Co₈Cu (space group I4/mmm, no. 139)
functional: r2SCAN
V/N: 11 Å³/atom

Cd₆Te₅Se (space group I222, no. 23)
functional: PBEsol
V/N: 29 Å³/atom

ZrTi4Co (space group P4/mmm)
functional: EAM (force field)
V/N: 17 Å³/atom

Mg₂Ag₃PdAl₄ (space group P1, no. 1)
functional: r2SCAN
V/N: 17 Å³/atom

Al₆AsP₅ (space group R3, no. 146)
functional: r2SCAN
V/N: 21 Å³/atom

Ba2SrAu3Zn6Ga3 (space group Fmm2)
functional: r2SCAN
V/N: 22 Å³/atom

RuRh₂Pd (space group R3̄m, no. 166)
functional: r2SCAN
V/N: 14 Å³/atom

HfCu₂ (space group P6/mmm, no. 191)
functional: PBEsol
V/N: 14 Å³/atom

CeCoGeH (space group P4/nmm, no. 129)
functional: PET-OMat-S (machine-learned potential)
V/N: 15 Å³/atom
measured: volume 15.78 Å³/atom (diffraction)

KNi₂Se₂ (space group I4/mmm, no. 139)
functional: r2SCAN
V/N: 20 Å³/atom
measured: volume 20.49 Å³/atom (300 K, diffraction)

Rb2KOCl (space group Cmcm)
functional: r2SCAN+D4
V/N: 29 Å³/atom

CrMoAs2 (space group Pmc21)
functional: PBEsol
V/N: 15 Å³/atom

CrW₅B₈ (space group C2, no. 5)
functional: r2SCAN
remark: doubtful
V/N: 9 Å³/atom

FrInO2 (space group I-42d)
functional: HSE06
V/N: 22 Å³/atom

TaNi₂Au (space group Fmmm, no. 69)
functional: BEEF-vdW
V/N: 14 Å³/atom

TlAgMnSnBr₆ (space group R3, no. 146)
functional: r2SCAN
V/N: 31 Å³/atom

MgBiO₃ (space group R3̄, no. 148)
functional: MACE-MPA-0 (machine-learned potential)
V/N: 14 Å³/atom

Ta₃WB₄ (space group Cm, no. 8)
functional: r2SCAN
V/N: 11 Å³/atom

Zn₅Te₂SSe₂ (space group P1, no. 1)
functional: PBEsol
V/N: 24 Å³/atom

BaAg₂Te₂ (space group Pnma, no. 62)
functional: PET-MAD-S 1.6 (machine-learned potential)
V/N: 30 Å³/atom

ZnIn₂SnSb₄ (space group I4̄2m, no. 121)
functional: PBEsol
V/N: 33 Å³/atom

Zn₅Se₂Te₃ (space group Imm2, no. 44)
functional: Stillinger-Weber (force field)
V/N: 26 Å³/atom

Cd2P3I (space group C2/c)
functional: r2SCAN
V/N: 24 Å³/atom
measured: Cd2P3I (Cc): volume 23.74 Å³/atom (diffraction)

MnPt₆Zn₅ (space group Cmmm, no. 65)
functional: PBEsol
remark: not the ground state
V/N: 14 Å³/atom

Ga₄AlAs₅ (space group Cm, no. 8)
functional: r2SCAN
V/N: 23 Å³/atom

theta-CuGa2 (space group P4/mmm)
functional: PBEsol
V/N: 15 Å³/atom
measured: volume 15.59 Å³/atom (diffraction)

InAl₂ (space group P3̄m1, no. 164)
functional: r2SCAN
V/N: 19 Å³/atom

Sc₂HfZr₃Zn₆ (space group I4mm, no. 107)
functional: PBEsol
V/N: 18 Å³/atom

Ta₄NbIr₅ (space group P4/mmm, no. 123)
functional: r2SCAN
V/N: 16 Å³/atom

Zr3Ni4Ge4 (space group Immm)
functional: PBEsol
V/N: 15 Å³/atom

NbMoPt4 (space group Pmmm)
functional: PBEsol
V/N: 15 Å³/atom

RbTlIn₂ICl₃ (space group Pm, no. 6)
functional: HSE06
V/N: 39 Å³/atom